First-principles data

According to MACE-MPA-0 (machine-learned potential), rhombohedral Bi2 Ga1 O6 Sc1 (R3) (uniaxial strain ∥ [0001]: -1%) has a volume of 13 Å³/atom.
At the r2SCAN meta-GGA level, orthorhombic Al2 Nb3 Ta3 (Pmm2) shows a ΔH<sub>f</sub> of -0.2 eV atom⁻¹.
At the GGA-PBEsol level, sphalerite (zinc monosulfide) (-1.2% equibiaxial strain in (001)) (remark: without LO-TO splitting) shows a highest-frequency Γ mode without LO–TO splitting of 287 cm^-1. When unstrained ZnS (F-43m) is measured, the highest zone-centre phonon is 276.9 cm⁻¹ (inelastic neutron scattering at room temperature).
According to PET-MAD-S 1.6 (machine-learned potential), orthorhombic Ir1 O4 Rh1 (Cmmm) (+2% biaxial strain parallel to (100), zero out-of-plane strain) has an energy difference ΔE with respect to the unstrained lattice of 16.01 meV atom⁻¹ and an avg. in-plane stress (+ = tension) of 11.56 GPa.